Q: What does DFT (r2SCAN) give for AgGe2P3 (space group Cc) (remark: doubtful: the gap is so narrow that the bands may be crossed or inverted)?
A: The theoretical energy gap is 0.0 eV.

Q: What does r2SCAN50 give for Zn2Sb2O7 (space group C2/m) (+2.4% uniaxial strain parallel to [001])?
A: The theoretical energy gap is 6.8 eV.

Task: estimate the AM05 result for monoclinic KO3Cl.
Answer: theoretical energy gap 5.2 eV
In the lab, it shows a band gap of 8.0 eV (reflection and photoemission yield spectra).

Task: estimate the sX-LDA result for orthorhombic BaSi2.
Answer: theoretical energy gap 1.0 eV
When it is measured, the band gap is 1.3 eV (orthorhombic BaSi2 type, 300 K, indirect).

Task: estimate the DFT-PBEsol result for Pd4NdLa2Mg4 (space group Immm).
Answer: theoretical energy gap 0.0 eV

Task: estimate the DFT-PBEsol result for Ti3WO8 (space group Immm).
Answer: theoretical energy gap 0.0 eV

Task: estimate the DFT (LDA) result for Mg6SnAl (space group P4/mmm).
Answer: theoretical energy gap 0.0 eV

Q: What does DFT (r2SCAN) give for AlRbP (space group C2/m) (+1.6% uniaxial strain parallel to [010])?
A: The theoretical energy gap is 0.8 eV.

Task: estimate the HSE12s result for Pt2Hf2S3Se5 (space group P3m1) (2 GPa).
Answer: theoretical energy gap 0.4 eV

Q: What does hybrid DFT (HSE06) give for ScCsSe2O8 (space group P-3m1)?
A: The theoretical energy gap is 6.0 eV.

Task: estimate the DFT (LDA) result for InPTe (space group C2/m).
Answer: theoretical energy gap 0.0 eV

Q: What does DFT (r2SCAN) give for TaW3S5Te3 (space group P3m1) (-2.25% biaxial strain in the (0001) plane, other dimensions held)?
A: The theoretical energy gap is 0.0 eV.

Task: estimate the hybrid DFT (HSE06) result for In3CuP2Te2 (space group P-4m2).
Answer: theoretical energy gap 0.8 eV

Q: What does DFT-PBEsol give for Zn6FePtBa2 (space group Fm-3m)?
A: The theoretical energy gap is 0.0 eV.

Q: What does PBE0 give for In3Al2Sb3As2 (space group Cm)?
A: The theoretical energy gap is 1.4 eV.

Q: What does DFT-PBEsol give for PbLaAgSe3 (space group P21/m) (on the lattice of BaLaAgSe3)?
A: The theoretical energy gap is 1.2 eV.